Calculated properties

1. InN (indium mononitride): B3PW91 theoretical E_g (direct) 1.089 eV; vs experiment: band gap 0.7 eV (approximate)
2. ordered Cd0.5Zn0.5Se (space group P-4m2, no. 115): PBE0@PBE theoretical E_g (direct) 2.450 eV; vs experiment: Cd0.5Zn0.5Se (alloy, F-43m): band gap 2.1 eV (experimental value quoted from Adachi's 2009 compilation)
3. ordered Hg0.25Zn0.75S (space group P3m1, no. 156): DFT-LDA theoretical E_g (direct) 0.603 eV
4. ordered GaP0.25As0.75 (space group I-42m, no. 121), -1.5% biaxial strain in the (001) plane: DFT (PBE) theoretical E_g (direct) 0.570 eV; vs experiment: GaP0.25As0.75 (alloy, F-43m): band gap 1.72 eV (film, photoluminescence)
5. ordered Sr0.75Ca0.25Se (space group Cmmm, no. 65), -0.8% biaxial strain in the (001) plane: PW91 theoretical E_g (direct) 2.417 eV
6. Y4PO4Cl (space group C2/m): RPBE theoretical E_g (direct) 0.868 eV
7. Mg3P2 (trimagnesium diphosphide) (space group Ia-3, no. 206): DFT (PBE) theoretical E_g (direct) 1.608 eV; vs experiment: band gap 1.6 eV (approximate value)
8. In2GaYN4 (space group I-4): mBJ theoretical E_g (direct) 2.326 eV
9. GeSc2Se2Te2 (space group I-4m2, no. 119), -0.8% biaxial strain in the (001) plane: DFT (PBE) (remark: doubtful: the gap is so narrow that the bands may be crossed or inverted) theoretical E_g (direct) 0.291 eV
10. InGaPAs (space group Cm, no. 8): PBEsol+D3 theoretical E_g (direct) 0.435 eV
11. SnSiO4 (space group I-4): GW (G0W0@PBE) theoretical E_g (direct) 6.255 eV
12. SrO (strontium monoxide) (space group P63/mmc, no. 194): B3PW91 theoretical E_g (direct) 5.092 eV; vs experiment: SrO (NaCl type, Fm-3m): smallest direct gap 5.79 eV (single crystal, 2 K, direct gap at X point)
13. cubic diamond (carbon), -1% biaxial strain in the (111) plane: GW (G0W0@PBE) theoretical E_g (direct) 7.253 eV; vs experiment: unstrained C (Fd-3m): smallest direct gap 7.3 eV (ultraviolet reflectance with Kramers-Kronig analysis)
14. hexagonal boron nitride: GW (G0W0@PBE) theoretical E_g (direct) 4.897 eV; vs experiment: BN (hexagonal (layered), P63/mmc): smallest direct gap 6.42 eV (film, 300 K, photocurrent excitation spectroscopy)
15. cubic cadmium(II) selenide (space group F-43m, no. 216): GW (G0W0@PBE) theoretical E_g (direct) 1.194 eV; vs experiment: band gap 1.7 eV (sphalerite, 300 K, direct)
16. LaYAl2O6 (space group I-42m, no. 121): r2SCAN meta-GGA theoretical E_g (direct) 4.196 eV